Task: estimate the DFT-r2SCAN result for La4CuZn (space group P4/mmm).
Answer: lattice constant a 3.781 angstrom, lattice parameter c 12.62 angstrom, theoretical density 6.302 g cm⁻³, nearest-neighbor distance averaged over all atoms 3.161 angstrom and smallest interatomic separation 3.126 angstrom

Task: estimate the DFT-HSE06 result for a neutral Pb vacancy (V_Pb) (site 3 of 3) in Pb3Zn2S5 (space group Cm) (30-atom cell, from the pure elements) (remark: doubtful: it includes the strain energy of another functional's geometry).
Answer: defect formation energy 2.75 eV

Task: estimate the DFT-PBEsol result for a neutral Cu-on-Sn antisite (Cu_Sn) in Ag2CuSnSe4 (space group I-4) (32-atom cell).
Answer: density of states within about 0.4 eV of the Fermi energy 0.567 states/eV per atom

Task: estimate the DFT-PBEsol result for the (100) TiMnO4 surface (space group I-4m2) (3.7 Å film).
Answer: total magnetic moment per atom 0.50 μB/atom

Task: estimate the GAM result for the (010) face of scrutinyite (lead dioxide) (11.9 Å film) (remark: doubtful: it includes the strain energy of another functional's geometry).
Answer: E_surf 0.77 J/m2

Task: estimate the DFT-r2SCAN result for a Sc atom occupying a Lu lattice site (Sc_Lu) in M-type lutetium tantalate (1 in 4).
Answer: lattice constant a 6.893 angstrom, b lattice parameter 10.79 angstrom, lattice parameter c 5.015 angstrom, average distance from the dopant site to its 8 nearest neighbors 2.272 angstrom and ΔV/V (per-atom volumes) -1.780 %

Task: estimate the DFT-PBEsol result for SrAgAuSnS4 (space group C2).
Answer: arithmetic mean of the Voigt and Reuss shear moduli 9.60 GPa, Hill Young's modulus EH 26.43 GPa, max. Γ phonon freq. (computed cell) 348.5 cm-1, energy relative to the composition-weighted average of SrAu2SnS4 and SrAg2SnS4 in their I222 forms 3.099 meV/atom, isotropic Poisson ratio (VRH) 0.376 and speed of sound (longitudinal, polycrystalline) 2.946 km s⁻¹

Task: estimate the DFT-HSE06 result for a Mg atom occupying an Al lattice site (Mg_Al) (site 4 of 5) in ordered In0.375Al0.625N (space group Cm) (1 in 10) (remark: doubtful).
Answer: total magnetization of the cell 1 μB

Task: estimate the DFT-HSE06 result for Zr substituting for Y (16-fold site) in Y3Cu7Zn2 (space group C2/m) (1 in 9).
Answer: density of states within about 0.4 eV of the Fermi energy 0.466 states/eV per atom

Task: estimate the DFT-r2SCAN result for a (001) film of Hf2Ta3 (about 9 Å thick ({433} on the underlying cubic axes), with Zr for the outermost Hf).
Answer: E_vac − EF 3.27 eV

Task: estimate the DFT-HSE06 result for a neutral Nb vacancy (site 2 of 4) in Nb4VC2N3 (space group Amm2) (50-atom cell, from the pure elements) (remark: doubtful: it includes the strain energy of another functional's geometry).
Answer: defect formation energy 3.44 eV

Task: estimate the DFT-PBEsol result for Cu substituting for Ni in NiTeO (space group P4/nmm) (1 in 8).
Answer: substitution energy 0.02 eV

Task: estimate the DFT-r2SCAN result for the (100) hafnium germanate surface (space group P-421m) (6.9 Å film).
Answer: conduction band minimum below the vacuum level 4.04 eV

Task: estimate the r2SCAN+SOC result for SrTl3 (space group Pm-3m).
Answer: average volume per atom 30.1 Å3/atom

Task: estimate the DFT-r2SCAN result for orthorhombic barium metaplumbate.
Answer: lattice constant a 6.046 angstrom, b lattice parameter 8.536 angstrom and lattice parameter c 6.118 angstrom
In experiments on it, a = 6.02, b = 6.063, c = 8.501 Å (orthorhombic distorted perovskite, ceramic, 300 K, Ibmm setting, X-ray powder diffraction, on the paper's own axes).

Task: estimate the DFT-r2SCAN result for the (11-20) MgZn2N2 surface (space group P-3m1) (8.3 Å film).
Answer: E_surf 1.85 J/m2

Task: estimate the DFT-PBEsol result for the (110) FeCo2 surface (space group C2/m) (10.2 Å film).
Answer: total magnetic moment per atom 2.07 μB/atom

Q: What does PBEsol+DMFT give for Co2LiGe (space group P4/mmm)?
A: The maximum PM-phase persistent d-shell moment is 0.164 μB, the highest instantaneous on-site magnetic moment of the d electrons is 1.378 μB and the quasiparticle mass enhancement 1/Z is 1.503.

Q: What does DFT-r2SCAN give for the (11-20) KBaBi surface (space group P63/mmc) (12.1 Å film)?
A: The nearest-neighbor distance averaged over all atoms is 3.575 angstrom, the film thickness t from the outermost nuclear positions is 9.535 angstrom and the smallest interatomic separation is 3.418 angstrom.

Task: estimate the SG4 result for a neutral Sc-on-Pd antisite (Sc_Pd) in Sc4Pd2AgGa (space group R-3m) (32-atom cell, from the pure elements) (remark: doubtful: it includes the strain energy of another functional's geometry).
Answer: defect formation energy 2.02 eV

Q: What does DFT-PBEsol give for MgScGa (space group Pnma)?
A: The density of states within about 0.4 eV of the Fermi energy is 0.587 states/eV per atom.

Task: estimate the DFT-HSE06 result for RuPtNi2 (space group P4/mmm).
Answer: density of states within about 0.4 eV of the Fermi energy 0.637 states/eV per atom

Task: estimate the DFT-r2SCAN result for ordered Zr1.5Ti1.5Sn (space group Pm).
Answer: formation energy -0.32 eV per atom

Task: estimate the DFT-PBEsol result for the (001) Nb2W8Mo surface (space group C2/m) (13.7 Å film).
Answer: computed band gap Eg 0.00 eV

Q: What does DFT-HSE06 give for a neutral Cl vacancy (V_Cl) in Rb2PdF2Cl2 (space group Pmm2) (28-atom cell) (remark: doubtful)?
A: The computed largest energy gap near the Fermi level is 2.531 eV.

Q: What does DFT-PBEsol give for Co2ZnSn4 (space group R-3m)?
A: The lowest zone-center optical phonon frequency (negative if imaginary) is 72.68 cm-1.

Q: What does MACE-MPA-0 (machine-learned potential) give for YLu3Sc4In2N10 (space group C2)?
A: The arithmetic mean of the Voigt and Reuss shear moduli is 133.1 GPa, the Hill Young's modulus EH is 321.4 GPa, the max. Γ phonon freq. (computed cell) is 603.6 cm-1, the energy relative to the composition-weighted average of Y2Sc2InN5 and Lu2Sc2InN5 in their C2 forms is 1.261 meV/atom, the isotropic Poisson ratio (VRH) is 0.208 and the speed of sound (longitudinal, polycrystalline) is 6.857 km s⁻¹.

Task: estimate the DFT-HSE06 result for a neutral Co-on-Ru antisite (Co_Ru) (8-fold site) in Ru2CoNi2Al3 (space group R3m) (32-atom cell).
Answer: density of states within about 0.4 eV of the Fermi energy 0.193 states/eV per atom, spin polarization near EF 17.28 %, total magnetization of the cell 13.03 μB and maximum spin magnetic moment on a single atom 2.326 μB

Q: What does SCAN give for Cs2TlAs (space group P21/m) (remark: doubtful: the gap is so narrow that the bands may be inverted)?
A: The average electron effective mass is 0.68 m_0.

Q: What does MS-B86bl give for the (11-20) surface of BaCu2Se2 (space group P-3m1) (10.4 Å film) (remark: doubtful: it includes the strain energy of another functional's geometry)?
A: The E_surf is 0.15 J/m2.

Task: estimate the rVV10 result for a sheet of ZrTeHI (space group R3m) (2 layers).
Answer: computed Eg^dir 0.754 eV

Task: estimate the DFT-PBEsol result for the (100) surface of CaIr2In7 (space group I4/mmm) (4.6 Å film).
Answer: E_vac − EF 3.85 eV